DFT results

Formula; Symmetry; Case; Theory; Remark; Result; lab value
IrRhCu2; P4mm; -; revTPSS; -; "density of electronic states g(E) within roughly 0.2 eV on either side of the Fermi level 0.831 states/eV per atom; mean magnitude of the group velocity on the Fermi surface 3.157 10⁵ m/s"; -
LaHg3Al; I4mm; (001)-plane biaxial strain: -1%; HSEsol; -; density of electronic states g(E) within roughly 0.2 eV on either side of the Fermi level 0.339 states/eV per atom; -
ZrCuIn; P63mc; -; DFT (PBEsol); -; "density of electronic states g(E) within roughly 0.2 eV on either side of the Fermi level 0.321 states/eV per atom; G_VRH 64.83 GPa; Hill-averaged Young's modulus 163.4 GPa; stiffness matrix element C11 205.7 GPa; stiffness matrix element C12 92.80 GPa; stiffness matrix element C13 70.72 GPa"; -
NaIr2; Fd-3m; -; HISS; -; "density of electronic states g(E) within roughly 0.2 eV on either side of the Fermi level 0.438 states/eV per atom; G_VRH 60.35 GPa; Hill-averaged Young's modulus 162.3 GPa; stiffness matrix element C11 245.0 GPa; stiffness matrix element C12 139.5 GPa; stiffness matrix element C44 66.01 GPa"; -
LaCr2Si2C; P4/mmm; ε_[001] = +0.5%, uniaxial; DFT (PBEsol); -; "density of electronic states g(E) within roughly 0.2 eV on either side of the Fermi level 0.720 states/eV per atom; strain energy E_s 0.292 meV atom⁻¹; σ (uniaxial, tension positive) 1.285 GPa"; -
MgZnSn; F-43m; -; LDA (VWN); -; "density of electronic states g(E) within roughly 0.2 eV on either side of the Fermi level 0.239 states/eV per atom; mean magnitude of the group velocity on the Fermi surface 9.158 10⁵ m/s"; -
Ta2MnVPt4; Cmmm; -; DFT (PBEsol); -; "density of electronic states g(E) within roughly 0.2 eV on either side of the Fermi level 0.640 states/eV per atom; spin polarization near the Fermi level 9.77 %; largest local spin magnetic moment μ_spin 2.706 Bohr magnetons"; -
Mn3Sn; Pm-3m; -; DFT (r2SCAN); not the ground state; "density of electronic states g(E) within roughly 0.2 eV on either side of the Fermi level 1.078 states/eV per atom; mean magnitude of the group velocity on the Fermi surface 3.283 10⁵ m/s; spin polarization near the Fermi level -64.59 %; largest local spin magnetic moment μ_spin 3.842 Bohr magnetons"; Mn3Sn (phase not stated): ordered moment 3 μB (for Mn, approximate, non-collinear 120 degree order)
KSr3Zn2; P4mm; -; BEEF-vdW; -; density of electronic states g(E) within roughly 0.2 eV on either side of the Fermi level 0.980 states/eV per atom; -
W6SiAs; Pm-3; -; DFT (r2SCAN); -; density of electronic states g(E) within roughly 0.2 eV on either side of the Fermi level 0.470 states/eV per atom; -
α-Co; P63/mmc; sheared by +4.5% between the [1-100] and [0001] axes; AM05; -; "density of electronic states g(E) within roughly 0.2 eV on either side of the Fermi level 0.840 states/eV per atom; mean magnitude of the group velocity on the Fermi surface 3.495 10⁵ m/s; spin polarization near the Fermi level -63.38 %; largest local spin magnetic moment μ_spin 1.681 Bohr magnetons; strain energy E_s 7.552 meV atom⁻¹; tangential stress 5.052 GPa"; unstrained Co (P63/mmc): ordered moment 1.71 μB (powder, for Co)
ZrRuFeSn; F-43m; -; AM05; -; "density of electronic states g(E) within roughly 0.2 eV on either side of the Fermi level 0.175 states/eV per atom; mean magnitude of the group velocity on the Fermi surface 2.100 10⁵ m/s"; -
ScPt2Sn; I4/mmm; -; DFT (PBEsol); -; "density of electronic states g(E) within roughly 0.2 eV on either side of the Fermi level 0.503 states/eV per atom; mean magnitude of the group velocity on the Fermi surface 6.070 10⁵ m/s; stiffness matrix element C11 212.2 GPa; stiffness matrix element C12 109.0 GPa; stiffness matrix element C13 162.0 GPa; stiffness matrix element C33 173.3 GPa"; -
Cu2IrAg; Pmmm; same cell size and shape as Ru2IrAg; DFT (PBEsol); -; "density of electronic states g(E) within roughly 0.2 eV on either side of the Fermi level 0.883 states/eV per atom; mean magnitude of the group velocity on the Fermi surface 3.535 10⁵ m/s; isotropically averaged Drude plasma energy 5.360 eV; ⟨ρλ⟩ (orientational average) 7.977 10⁻¹⁶ Ω m²"; -
CaLaAuNi; Amm2; -; DFT (PBEsol); -; "density of electronic states g(E) within roughly 0.2 eV on either side of the Fermi level 0.705 states/eV per atom; mean magnitude of the group velocity on the Fermi surface 3.911 10⁵ m/s"; -
fluorite-type AuIn2; -; -; PBEsol+SOC; -; "density of electronic states g(E) within roughly 0.2 eV on either side of the Fermi level 0.344 states/eV per atom; mean magnitude of the group velocity on the Fermi surface 10.93 10⁵ m/s"; -
hexagonal YSi2; -; under uniaxial strain of +3.6% in the [1-100] direction, other dimensions fixed; HISS; -; "density of electronic states g(E) within roughly 0.2 eV on either side of the Fermi level 0.562 states/eV per atom; mean magnitude of the group velocity on the Fermi surface 6.835 10⁵ m/s; σ (uniaxial, tension positive) 1.390 GPa"; -
Ca2AuPd; Fm-3m; -; WC; -; density of electronic states g(E) within roughly 0.2 eV on either side of the Fermi level 0.465 states/eV per atom; -
MgIr2Sn2; P-3m1; -; DFT (r2SCAN); -; density of electronic states g(E) within roughly 0.2 eV on either side of the Fermi level 0.376 states/eV per atom; -
HfTiSe2Te2; Pm; +1% biaxial strain in the (100) plane; HSE06+D3(BJ); -; "density of electronic states g(E) within roughly 0.2 eV on either side of the Fermi level 0.168 states/eV per atom; strain energy E_s 1.914 meV atom⁻¹; mean in-plane normal stress in the tension-positive convention 1.157 GPa"; -
CaInAlGe2; P3m1; same cell size and shape as SrInAlGe2; hybrid DFT (HSE06); -; density of electronic states g(E) within roughly 0.2 eV on either side of the Fermi level 0.055 states/eV per atom; -
SnCd3STe3; Pm; on the lattice of SnGe3STe3; hybrid DFT (HSE06); -; density of electronic states g(E) within roughly 0.2 eV on either side of the Fermi level 0.096 states/eV per atom; -
In2Al2As3Bi; R3m; -; r2SCAN+SOC; -; density of electronic states g(E) within roughly 0.2 eV on either side of the Fermi level 0.073 states/eV per atom; -
ScPdSn; P63mc; -; hybrid DFT (HSE06); doubtful; density of electronic states g(E) within roughly 0.2 eV on either side of the Fermi level 0.484 states/eV per atom; -